DFT results

Formula & Symmetry & Case & Theory & Remark & Result & experimental value \\
\hline
Ti3Ru2(101) slab & P4/mmm & 6.0 Å slab & DFT-LDA & - & calculated E_gap 0.00 eV & - \\
BaSrGeO4 & P21/m & La substituting for Ba, 25% La substitution & DFT-LDA & doubtful: the cells may differ in a second way, such as a distortion that only some of them made, so their differences needn't come from the stated change & calculated widest band gap in the vicinity of the Fermi level 3.457 eV & - \\
ilmenite-type ZnSnO3 & R-3 & Ca substituting for Zn, 1 in 8 & DFT (PBEsol) & - & calculated widest band gap in the vicinity of the Fermi level 1.606 eV; calculated energy separation between the highest filled and lowest empty states 1.606 eV & undoped ZnSnO3 (R-3): optical gap 3.7 eV (at an unstated temperature, by optical absorption) \\
MgAg5Zn & P4/mmm & neutral interstitial Mg, periodic cell with 28 atoms & DFT-LDA & - & D(E) averaged from about 0.4 eV below to about 0.4 eV above EF 0.300 states/eV per atom & - \\
MgZn3S4 & I-42m & In substituting for Mg, 1 in 4 & r2SCAN-L & - & calculated widest band gap in the vicinity of the Fermi level 2.051 eV; calculated energy separation between the highest filled and lowest empty states 0.000 eV & Zn0.75Mg0.25S (alloy, P63mc): band gap 3.95 eV (film, 300 K, optical transmission) \\
half-Heusler ZrIrAs & - & Ru substituting for Ir, 1 of 8 replaced & r2SCAN meta-GGA & - & lattice parameter a 6.119 Å; average distance from the impurity site to the 8 nearest atoms 2.624 Å; volume change per atom -0.213 % & - \\
Hf5Se7Te3 & P3m1 & vanadium substituting for Hf (site 5 of 5), 1 of 15 replaced & HSE06+D3(BJ) & - & net spin magnetic moment per cell 1.454 Bohr magnetons; largest local magnetic moment (spin contribution) 1.910 Bohr magnetons & - \\
MgRuAs & Pnma & neutral As interstitial, 24-atom cell, from the pure elements & DFT (PBEsol) & - & defect formation energy 2.79 eV & - \\
Al5N2PSbAs & Cm & - & DFT (PBEsol) & - & enthalpy of formation -0.54 eV/atom & - \\
Cu2CdGeSe2Te2 & C2 & Ga substituting for Ge, 1 of 4 replaced & MACE-MPA-0 (machine-learned potential) & - & substitutional energy -0.69 eV & - \\
Pb4Sn2Se5Te & P3m1 & Na substituting for Pb (site 1 of 4), 1 of 12 replaced & r2SCAN meta-GGA & doubtful & substitutional energy -0.75 eV & - \\
HfSn4S6Se4 & P3m1 & neutral Se vacancy (site 3 of 4), 45-atom cell, from the pure elements & rVV10 & - & defect formation energy 0.96 eV & - \\